First-principles data

r2SCAN run on TiSiO4 (P-6m2), +3% uniaxial strain along [1-100] (remark: doubtful) finished: mh* (harmonic average over directions) = 1.750 mₑ
r2SCAN run on LuAlO3 (R-3c), on the lattice of ScAlO3 finished: nearest-neighbor distance averaged over all atoms = 1.911 Å, mean distance between the lutetium site and the 3 closest atoms = 2.153 Å
PW91 run on WCoBa2O6 (Fm-3m) finished: magnetization M = 0.30 μB per atom [expt.: saturation moment per atom 0.21 μB (in a saturating field, 1.6 K, pulsed-field magnetization)]
r2SCAN+rVV10 run on MgPbS2 (P3m1) finished: a = 4.059 Å, cell length c = 7.782 Å, mass per unit volume = 4.420 g/cm³, nearest-neighbor distance averaged over all atoms = 2.535 Å